Calculated properties

In the lab, GeI2 (P-3m1) shows a band gap of 2.59 eV (optical measurement). We ran GGA-PBE on 1T-germanium diiodide and found that its theoretical maximum gap around the Fermi energy is 1.942 eV and its theoretical ε(lowest unoccupied) − ε(highest occupied) is 1.942 eV. We ran rSCAN on Bi substituting for Si (site 2 of 3) in Ge7Si3 (Cm) (1 in 9) and found that its theoretical maximum gap around the Fermi energy is 0.280 eV and its theoretical ε(lowest unoccupied) − ε(highest occupied) is 0.000 eV. We ran PBE0 on a P atom occupying a S lattice site (PS) (site 4 of 4) in MgS (magnesium sulfide) (P63mc) (site fraction 1/24) and found that its theoretical maximum gap around the Fermi energy is 2.967 eV, its theoretical ε(lowest unoccupied) − ε(highest occupied) is 0.000 eV, its total spin magnetic moment of the cell is 1 Bohr magnetons and its maximum local spin moment is 0.321 Bohr magnetons. In the lab, undoped SnO2 (phase not stated) shows a band gap of 3.6 eV (macroscopic bulk). We ran HSE06@PBE on a Pd atom occupying a Sn lattice site (PdSn) in anatase-type tin dioxide (site fraction 1/10) and found that its theoretical maximum gap around the Fermi energy is 2.855 eV and its theoretical ε(lowest unoccupied) − ε(highest occupied) is 2.855 eV. When S substituting for P in Al3PAsSb (P3m1) (1 in 4) is calculated with PBE0, the theoretical maximum gap around the Fermi energy is 0.593 eV and the theoretical ε(lowest unoccupied) − ε(highest occupied) is 0.000 eV. When a Sb atom occupying a Se lattice site (SbSe) in MnSe2O6 (P21/c) (25% Sb substitution) is calculated with LDA+U (remark: doubtful), the theoretical maximum gap around the Fermi energy is 0.762 eV. We ran GGA-PBEsol on Hf3Ge3N8 (R3) and found that its theoretical maximum gap around the Fermi energy is 1.274 eV and its theoretical ε(lowest unoccupied) − ε(highest occupied) is 1.274 eV. We ran HSE06@PBE on Ge3N4 (germanium nitride) (I-43d) and found that its theoretical maximum gap around the Fermi energy is 2.999 eV and its theoretical ε(lowest unoccupied) − ε(highest occupied) is 2.999 eV. We ran HSE06+D3(BJ)-ATM on a neutral Al vacancy (VAl) in yttrium orthoaluminate perovskite (simulation box of 40 atoms) and found that its theoretical maximum gap around the Fermi energy is 5.893 eV, its theoretical ε(lowest unoccupied) − ε(highest occupied) is 0.331 eV, its total spin magnetic moment of the cell is 3 Bohr magnetons and its maximum local spin moment is 0.557 Bohr magnetons. When BaS (Fm-3m) is measured, the band gap is 4.0 eV. When B1 barium sulfide is calculated with r2SCANh, the theoretical maximum gap around the Fermi energy is 3.160 eV and the theoretical ε(lowest unoccupied) − ε(highest occupied) is 3.160 eV. When an Al atom occupying a Ge lattice site (AlGe) (site 5 of 5) in GeC (germanium carbide) (Cm) (site fraction 1/15) is calculated with GGA-PBEsol (remark: doubtful: it relaxed to a cell whose proportions differ from the given one's by over 8%), the theoretical maximum gap around the Fermi energy is 1.816 eV and the theoretical ε(lowest unoccupied) − ε(highest occupied) is 0.000 eV. We ran r2SCAN+D3(BJ) on In2AlSb3 (P3m1) and found that its theoretical maximum gap around the Fermi energy is 0.552 eV and its theoretical ε(lowest unoccupied) − ε(highest occupied) is 0.552 eV. In the lab, undoped Cu3TaSe4 (P-43m) shows a band gap of 2.43 eV (powder, optical absorption). When a neutral Se vacancy (VSe) in sulvanite-type copper tantalum selenide (simulation box of 32 atoms) is calculated with DFT-LDA, the theoretical maximum gap around the Fermi energy is 1.283 eV and the theoretical ε(lowest unoccupied) − ε(highest occupied) is 1.283 eV. In the lab, undoped GaP (zincblende, F-43m) shows a band gap of 2.25 eV (300 K). We ran GGA-PBEsol on a neutral P interstitial in zinc-blende GaP (F-43m) (32-atom cell) and found that its theoretical maximum gap around the Fermi energy is 0.822 eV and its theoretical ε(lowest unoccupied) − ε(highest occupied) is 0.000 eV. When a neutral N interstitial (N_i) in LiNO3 (lithium nitrate) (R-3c) (simulation box of 30 atoms) is calculated with PBE+D3(BJ), the theoretical maximum gap around the Fermi energy is 1.358 eV and the theoretical ε(lowest unoccupied) − ε(highest occupied) is 0.740 eV. We ran LDA+U on an Al atom occupying a Zn lattice site (AlZn) in Zn2SSe (P-4m2) (doped with 25% aluminum and biaxially strained by +0.5% in the (001) plane) and found that its theoretical maximum gap around the Fermi energy is 1.416 eV and its theoretical ε(lowest unoccupied) − ε(highest occupied) is 0.000 eV.